DFT results

[GGA-PBEsol] PbMgZr2O6 (space group P4/mmm): calculated density = 6.125 g/cm3, average nearest-neighbor distance = 2.207 angstrom, lattice constant a = 4.104 angstrom, c-axis lattice parameter = 8.208 angstrom, average of the 12 shortest interatomic distances from the Mg site = 2.851 angstrom
[GGA-PBEsol] HfZrSn2O8 (space group P2) (remark: doubtful): hole effective mass mh* harmonically averaged over directions = 2.355 m_e
[GGA-PBE] TiPtSi2 (space group Pmn21), -2% biaxial strain in the (100) plane: V/N = 14 Å³/atom
[DFT-LDA] YBi2O4Cl (space group P4/mmm), +1.5% biaxial strain in the (110) plane: energy relative to the unstrained structure = 4.169 meV per atom, average of the two in-plane principal stresses (tension taken as positive) = 2.695 GPa
[BLYP] RuGe2 (space group Cmce): V/N = 18 Å³/atom
[GGA-PBEsol] Hf2Ti2AlN3 (space group P-3m1), at 8 GPa: ΔV/V0 = -3.519 %
[GGA-PBE] SnSSe, 2D sheet (remark: doubtful): VBM depth below vacuum = 6.0 eV
[PET-OMat-S (machine-learned potential)] Sr3Ti2HfO9 (space group P4/mmm), +1.5% biaxial strain in the (001) plane: V/N = 13 Å³/atom
[GGA-PBEsol] Li4TiO4 (space group Cmcm) (remark: doubtful): CBM effective mass = 3.90 m_e
[DFT-LDA] NiCu (space group Fdd2) (remark: doubtful): D(E) averaged from about 0.4 eV below to about 0.4 eV above EF = 1.010 states/eV per atom, spin polarisation in the vicinity of the Fermi level = -10.55 %
[r²SCAN] gamma-Ni: D(E) averaged from about 0.2 eV below to about 0.2 eV above EF = 1.267 states/eV per atom, average Fermi velocity = 3.455 10⁵ m/s, spin polarisation in the vicinity of the Fermi level = -77.59 %, max. atomic spin moment ms = 0.752 Bohr magnetons [measured: ordered moment = 0.6 μB (for Ni, reduced to saturation at 0 K)]
[GGA-PBEsol] CoPdNiSi6 (space group Imm2), -0.8% uniaxial strain along [010]: D(E) averaged from about 0.2 eV below to about 0.2 eV above EF = 0.168 states/eV per atom, energy relative to the unstrained structure = 0.310 meV per atom, σ_uniaxial (tensile > 0) = -0.771 GPa
[PET-OMat-S (machine-learned potential)] PtNi3AuZn3 (space group P-4m2): min. optical phonon freq. at Γ (imag. as negative) = 77.94 cm⁻¹
[MACE-MPA-0+D3(BJ) (machine-learned potential)] ordered In0.625Ga0.375Te (space group P3m1): min. optical phonon freq. at Γ (imag. as negative) = 11.54 cm⁻¹
[r²SCAN] Zr2TiGeO8 (space group Cm), -3.6% biaxial strain in the (010) plane: average of the two in-plane principal stresses (tension taken as positive) = -14.12 GPa
[MACE-MPA-0+D3(BJ) (machine-learned potential)] ordered Sc0.5Al0.5N (space group P-4m2): enthalpy of formation = -1.5 eV per atom
[GFN1-xTB (tight binding)] ordered Si0.125Ge0.875 (space group Pmm2) (remark: without LO-TO splitting): ω_max(Γ) = 310 cm⁻¹
[optB88-vdW] AuBiF4 (space group Cmmm) (remark: doubtful): hole effective mass mh* harmonically averaged over directions = 2.728 m_e
[CHGNet 0.3.0 (machine-learned potential)] Cs4TiSnCl12 (space group P4/mmm): V/N = 34 Å³/atom
[GGA-PBE] NbWSe2Te2 (space group P-6m2): D(E) averaged from about 0.2 eV below to about 0.2 eV above EF = 0.574 states/eV per atom
[DFT-LDA] cubic KSnI3: V/N = 44 Å³/atom
[GGA-PBEsol] HfNbSnO6 (space group Imm2): D(E) averaged from about 0.2 eV below to about 0.2 eV above EF = 0.138 states/eV per atom
[rigid-ion Morse (force field)] orthorhombic CaTiO3 (space group Pnma), -1% biaxial strain in the (001) plane: energy relative to the unstrained structure = 2.544 meV per atom, average of the two in-plane principal stresses (tension taken as positive) = -3.691 GPa
[AM05] LiFeF3 (space group Cmc2_1), +2.4% biaxial strain in the (001) plane: max. atomic spin moment ms = 3.337 Bohr magnetons